tetragonal trinickel phosphide | r2SCAN+D4 | isotropic shear modulus 65.7 GPa | isotropic Young's modulus 180 GPa | isotropic Poisson's ratio 0.367 | elastic constant C11 292 GPa | elastic constant C12 197 GPa | elastic constant C13 185 GPa
K3NaSe8Sn3 [P4/nbm] | GGA-PBE | formation energy -0.8 eV/atom
CrO2Pd [R-3m] | r2SCAN+rVV10 | bulk modulus 196 GPa
half-Heusler titanium nickel stannide | MS2 | lattice constant a 5.866 Å; vs experimental value: a = 5.93 Å (half-Heusler, MgAgAs type)
fluorite-type strontium dichloride | GGA-PBEsol | highest phonon at Γ with LO-TO splitting 226 cm⁻¹ | LO phonon at Γ 226 cm⁻¹; vs experimental value: zone-centre LO phonon = 228 cm⁻¹ (fluorite, F1u mode, infrared)
Bi6Cu3IS10 [Pnma] | PBE0 | volume 24 Å³/atom; vs experimental value: volume = 23.98 Å³/atom (296 K, diffraction)
strontianite (SrCO3) [Pnma] | vdW-DF-cx | elastic constant C33 106 GPa | elastic constant C44 38.5 GPa | elastic constant C66 26.8 GPa
rhombohedral elemental antimony | vdW-DF2 | volume 38 Å³/atom; vs experimental value: volume = 30.14 Å³/atom (diffraction)
sodium bromate [P2_13] | AM05 | elastic constant C33 45.3 GPa | elastic constant C44 14.3 GPa | elastic constant C66 14.3 GPa; vs experimental value: C44 = 15.1 GPa (298 K, ultrasonic pulse superposition)
V2CAs [P63/mmc] | optB88-vdW | longitudinal speed of sound 7.34 km/s | transverse speed of sound 4.19 km/s | Debye temperature 601 K; vs experimental value: Debye temperature = 444 K (211 MAX phase, calorimetric)
γ-tin(IV) nitride | r²SCAN | isotropic Young's modulus 269 GPa | isotropic Poisson's ratio 0.257 | elastic constant C11 280 GPa | elastic constant C12 137 GPa | elastic constant C13 137 GPa | elastic constant C33 280 GPa
barium zinc oxysulfide [Cmcm] | LDA | formation energy -2.0 eV/atom
celestine (strontium sulphate) [Pnma] | PBE+D3 | formation energy -2.3 eV/atom; vs experimental value: formation enthalpy = -1444 kJ/mol (celestine, 298 K)
CaTi2O4-type magnesium chromite | AM05 | volume 9 Å³/atom; vs experimental value: MgCr2O4 (Fd-3m): volume = 10.32 Å³/atom (293 K, diffraction)
orthorhombic cobalt monophosphide | AM05 | isotropic shear modulus 123 GPa | isotropic Young's modulus 313 GPa | isotropic Poisson's ratio 0.269 | elastic constant C11 399 GPa | elastic constant C12 165 GPa | elastic constant C13 134 GPa
beta-K2SO4-type thallium(I) selenate | r²SCAN | isotropic shear modulus 7.29 GPa | isotropic Young's modulus 19.9 GPa | isotropic Poisson's ratio 0.364 | elastic constant C11 36.8 GPa | elastic constant C12 18.4 GPa | elastic constant C13 15.7 GPa
B2 caesium chloride, geometry from r2SCAN plus rVV10 nonlocal correlation | GGA-PBEsol (remark: on the structure from r²SCAN+rVV10, of the electrons alone, at long wavelengths) | refractive index 1.72 | birefringence 0.000; vs experimental value: refractive index = 1.644 (at 538 nm)
D03-ordered triiron aluminide | GGA-PBE | volume 12 Å³/atom
zero-dimensional perovskite tetracesium lead hexabromide [R-3c] | r²SCAN | lattice constant a 13.832 Å | lattice constant c 17.425 Å; vs experimental value: a = 13.73, c = 17.32 Å (trigonal, hexagonal setting, powder X-ray diffraction)
hcp Sc [P63/mmc] | PBE+D3 | net magnetic moment 0.0 μB/atom
titanium(III) oxide chloride [Pmmn] | r2SCAN, Reuss's bound, as under hydrostatic pressure | bulk modulus 17 GPa; vs experimental value: bulk modulus = 31 GPa (orthorhombic layered oxyhalide, ambient-pressure phase, 300 K, synchrotron x-ray powder diffraction)
α-tin(II) sulfide [Pnma] | RPBE | volume 29 Å³/atom; vs experimental value: volume = 24.19 Å³/atom (diffraction)
B2 thallous chloride | r2SCAN0 (remark: of the electrons alone, at long wavelengths) | refractive index 2.14 | birefringence 0.000; vs experimental value: refractive index = 2.193 (single crystal)
lead(II) metasilicate [P2/c] | GGA-PBE | formation energy -2.2 eV/atom; vs experimental value: formation enthalpy = -273.83 kcal/mol (alamosite)